DFT results

rhombohedral YGaN2 in R-3m | optB88-vdW | theoretical smallest direct gap 1.590 eV
SiSn in Cm | PBEsol | lattice constant a 13.98 Å | lattice constant b 4.195 Å | lattice constant c 5.997 Å | density 4.585 g/cm³ | mean distance to the nearest neighbour 2.484 Å | β of the conventional cell 114.9 °
trigonal LiBSe2 in P3m1, +1.5% isotropic strain within the (0001) plane | LDA | lowest optical phonon at the zone centre (negative if imaginary) 47.08 cm⁻¹
SiO2 in P6222, -3% biaxial strain in the (0001) plane | PET-OMat-S+D3(BJ) (machine-learned potential) | volume 13.5 Å³/atom; vs measured: unstrained SiO2 (P6222): volume 13.23 Å³/atom (diffraction)
orthorhombic lanthanum chromium triantimonide in Pbcm | LDA | density of states within about 0.4 eV of the Fermi level 0.589 states/eV per atom | spin polarisation near the Fermi level 16.98 % | largest spin moment on one atom 2.276 μB; vs measured: ordered moment 1.61 μB (single crystal, for Cr, 2 K, SQUID magnetometry)
tetragonal Sc2YN3 in I4/mmm | LDA | density of states within about 0.2 eV of the Fermi level 0.031 states/eV per atom
monoclinic Ge2SiN4 in P2_1/m, -1.5% isotropic strain within the (001) plane | PBE | mean electron effective mass 0.34 m_e
trigonal Sn7Si in P3m1 | r2SCAN | volume 33.2 Å³/atom
tetragonal Ca2HfZrO6 in P4/mmm | PBEsol | theoretical band gap 3.44 eV
rhombohedral PtCo3SnS2 in R-3m, -1.6% [0001] uniaxial strain | PBEsol | largest spin moment on one atom 0.778 μB | energy relative to the unstrained cell 2.119 meV/atom | uniaxial stress, positive in tension -2.649 GPa
orthorhombic HfNb3O8 in Immm, +2.4% isotropic strain within the (010) plane | PBEsol | density of states within about 0.4 eV of the Fermi level 0.490 states/eV per atom
MoSe2, sheet | PBE | work function 5.10 eV
TaSi2CGe2 in P3m1 | r2SCAN (remark: doubtful: it includes the strain energy of another functional's geometry) | formation energy 0.34 eV/atom
B2 ScCd in Pm-3m | PET-OMat-S (machine-learned potential) | volume 22.3 Å³/atom
VSSe, 2D sheet | HSE06 (remark: doubtful) | largest spin moment on one atom 1.203 μB
trigonal InGaAlSb3 in P3m1 | r2SCAN | formation energy -0.22 eV/atom
tetragonal SrPd2As2 in P4/nmm | PBEsol | formation energy -0.80 eV/atom
trigonal Nb2W2S7Se in P3m1, -3% [1-100] uniaxial strain | LDA | density of states within about 0.4 eV of the Fermi level 0.363 states/eV per atom
2H-WSe2 in P63/mmc | rVV10 | bulk modulus 51 GPa; vs measured: bulk modulus 72 GPa
Mn6AuGaC2 in P4/mmm, +0.5% biaxial strain in the (100) plane | r2SCAN | density of states at the Fermi level 0.448 states/eV per atom | spin polarisation near the Fermi level -13.42 % | largest spin moment on one atom 3.042 μB
CdTeMoO6, 2D sheet, uniaxial strain of -3% in the sheet plane, transverse to the shortest primitive vector | PBEsol | ionization energy 8.01 eV
tetragonal sulfur diiodide in P4_2/mnm, constrained to the SeI2 lattice | r²SCAN+D3(BJ) | bulk modulus 6 GPa
hexagonal Ag2In in P6_3/mmc | WC | formation energy -0.01 eV/atom
Hf3ZrO8 in I-42m, +1% uniaxial strain along [001] | PBEsol (remark: doubtful) | hole mass (harmonic mean over directions) 1.196 m_e
tetragonal stannic oxide in P4_2/nmc | RPBE (remark: without LO-TO splitting) | highest zone-center phonon frequency 657 cm-1; vs measured: SnO2 (rutile, P42/mnm): highest zone-centre phonon 782 cm⁻¹ (single crystal, B2g, Raman active)
trigonal Ge3S2Se in P-3m1 | r2SCAN | shear modulus (Hill average) 51.28 GPa | Young's modulus (Hill average) 122.2 GPa | elastic constant C11 130.1 GPa | elastic constant C12 26.64 GPa | elastic constant C13 41.74 GPa | elastic constant C33 114.0 GPa
FeCoB in Fmmm | PET-OMat-S (machine-learned potential) | volume 8.8 Å³/atom
gamma′-Fe3PdN | MACE-MPA-0 (machine-learned potential) | bulk modulus 143 GPa
orthorhombic SnWO5 in Pmn2_1, at a pressure of 9 GPa | PBEsol | volume 13.4 Å³/atom
hexagonal ZrNi6Ge3Si3 in P-6m2 | PBEsol | formation energy -0.53 eV/atom
trigonal Hf3Nb3C4 in P3m1 | PBEsol | volume 13.8 Å³/atom
tetragonal HfWO5 in I4mm | PBEsol | formation energy -2.64 eV/atom